Simulation summary

crystal & space group & theory & result & experiment \\
\hline
CsLu7Se11 (cesium lutetium selenide) & Cmce & optB88-vdW & lattice parameter a 15.933 angstrom; b-axis length 13.918 angstrom; c-axis lattice parameter 19.590 angstrom & a = 15.849, b = 13.858, c = 19.509 Å (293 K, diffraction, on the paper's own axes) \\
KVO3 (potassium vanadium oxide) & Pbcm & PBE+D3 & lattice parameter a 5.218 angstrom; b-axis length 10.656 angstrom; c-axis lattice parameter 5.683 angstrom & a = 5.176, b = 10.794, c = 5.68 Å (diffraction, on the paper's own axes) \\
andradite garnet Ca3Fe2Si3O12 & - & HSEsol & lattice parameter a 11.969 angstrom & a = 12.048 Å (andradite) \\
ZnCr2Se4 (zinc chromium selenide) & Fd-3m & PBE+U & lattice parameter a 10.675 angstrom & a = 10.443 Å (cubic) \\
KH3Se2O6 & Pbcn & r2SCAN0 & lattice parameter a 16.082 angstrom; b-axis length 6.228 angstrom; c-axis lattice parameter 6.307 angstrom & - \\
cubic CaTiO3 & Pm-3m & SCAN & lattice parameter a 3.845 angstrom & a = 3.897 Å (cubic perovskite) \\
W5B21 (tungsten boride) & P6_3/m & AM05 & lattice parameter a 8.953 angstrom; c-axis lattice parameter 6.289 angstrom & - \\
double perovskite Ca2AlTaO6 & - & BLYP & lattice parameter a 5.440 angstrom; b-axis length 5.521 angstrom; c-axis lattice parameter 9.442 angstrom; β 125.04 deg & - \\
cubic Rb2S & - & vdW-DF3-opt2 & lattice parameter a 7.690 angstrom & a = 7.65 Å \\
Nb2SnC MAX phase & - & DFT-LDA & lattice parameter a 3.213 angstrom; c-axis lattice parameter 13.647 angstrom & a = 3.2, c = 13.8 Å \\
σ-Ta2Al & - & revPBE & lattice parameter a 9.986 angstrom; c-axis lattice parameter 5.240 angstrom & a = 9.828, c = 5.232 Å (Nb2Al type) \\
NbFeSb half-Heusler & - & LAK & lattice parameter a 6.002 angstrom & a = 5.956 Å (300 K, powder XRD) \\
kyawthuite (BiSbO4) & - & HSE & lattice parameter a 12.047 angstrom; b-axis length 4.900 angstrom; c-axis lattice parameter 5.541 angstrom; β 103.67 deg & b = 4.878 Å (single crystal, single-crystal XRD, on the paper's own axes) \\
Th3N4 & R-3m & optB86b-vdW & lattice parameter a 3.874 angstrom; c-axis lattice parameter 27.156 angstrom & a = 3.871, c = 27.385 Å (hR7) \\
BaSn2S5 & Pccn & HSE06+D3 & lattice parameter a 6.612 angstrom; b-axis length 10.529 angstrom; c-axis lattice parameter 11.134 angstrom & a = 6.674, b = 10.607, c = 11.394 Å (293 K, diffraction, on the paper's own axes) \\
CsGdCdSe3 (cesium gadolinium cadmium selenide) & Cmcm & GGA-PBE & lattice parameter a 4.348 angstrom; b-axis length 16.348 angstrom; c-axis lattice parameter 11.286 angstrom & a = 4.278, b = 15.832, c = 11.155 Å (153 K, diffraction, on the paper's own axes) \\
alpha-KHF2 & I4/mcm & revTPSS & lattice parameter a 5.723 angstrom; c-axis lattice parameter 6.895 angstrom & a = 5.68, c = 6.82 Å (F5_2 type) \\
spodumene (LiAlSi2O6) & - & r2SCAN+D4 & lattice parameter a 9.467 angstrom; b-axis length 8.362 angstrom; c-axis lattice parameter 5.209 angstrom; β 110.37 deg & a = 9.474, b = 8.39, c = 5.219 Å (powder, 295 K, X-ray diffraction, on the paper's own axes) \\
TiAu2 & I4/mmm & HSE & lattice parameter a 3.427 angstrom; c-axis lattice parameter 8.662 angstrom & a = 3.419, c = 8.514 Å (C11b) \\
sursassite (Mn2Al3Si3O11(OH)3) & - & r2SCAN0 & lattice parameter a 8.595 angstrom; b-axis length 5.716 angstrom; c-axis lattice parameter 9.640 angstrom; β 109.12 deg & - \\
β-Ag2Te & P21/c & revPBE & lattice parameter a 8.108 angstrom; b-axis length 4.593 angstrom; c-axis lattice parameter 9.215 angstrom; β 121.72 deg & a = 8.162, b = 4.467, c = 8.973 Å (monoclinic beta phase, P21/c setting, on the paper's own axes) \\
CdCl2 & R-3m & PBE0 & lattice parameter a 3.882 angstrom; c-axis lattice parameter 20.088 angstrom & a = 3.854, c = 17.46 Å (hexagonal) \\
Sr2SnS3F2 & Pnma & r2SCAN+D3 & lattice parameter a 5.929 angstrom; b-axis length 18.824 angstrom; c-axis lattice parameter 5.923 angstrom & a = 5.936, b = 18.842, c = 5.949 Å (diffraction, on the paper's own axes) \\
ferruccite (NaBF4) & Cmcm & MS2 & lattice parameter a 6.813 angstrom; b-axis length 6.135 angstrom; c-axis lattice parameter 6.820 angstrom & a = 6.842, b = 6.272, c = 6.795 Å (293 K, synchrotron powder XRD, on the paper's own axes) \\
tellurantimony (Sb2Te3) & - & r2SCAN0 & lattice parameter a 4.263 angstrom; c-axis lattice parameter 32.312 angstrom & a = 4.264, c = 30.458 Å \\
Ag7PbP3S12 & P2_1/c & optB88-vdW & lattice parameter a 10.924 angstrom; b-axis length 9.864 angstrom; c-axis lattice parameter 21.413 angstrom; β 119.09 deg & - \\
half-Heusler HfPdSn & F-43m & PBE+D3 & lattice parameter a 6.302 angstrom & a = 6.299 Å (diffraction) \\
TiNiSb & F-43m & vdW-DF2 & lattice parameter a 6.110 angstrom & a = 5.878 Å (diffraction) \\
FeGe2 & I4/mcm & LAK & lattice parameter a 6.052 angstrom; c-axis lattice parameter 4.996 angstrom & a = 5.899, c = 4.991 Å (Fe2B type) \\
LiSrBO3 & P2_1/c & DFT-LDA & lattice parameter a 6.292 angstrom; b-axis length 6.621 angstrom; c-axis lattice parameter 7.494 angstrom; β 121.99 deg & a = 6.476, b = 6.684 Å (diffraction, on the paper's own axes) \\
LuSi & Cmcm & r2SCAN+D4 & lattice parameter a 4.123 angstrom; b-axis length 10.203 angstrom; c-axis lattice parameter 3.741 angstrom & a = 4.15, c = 3.75 Å (on the paper's own axes) \\
B2 YMg & Pm-3m & PBE+D3 & lattice parameter a 3.747 angstrom & a = 3.8 Å (cubic, phase in as-cast multiphase Mg-Ca-Mn-Zr-Y alloy, XRD) \\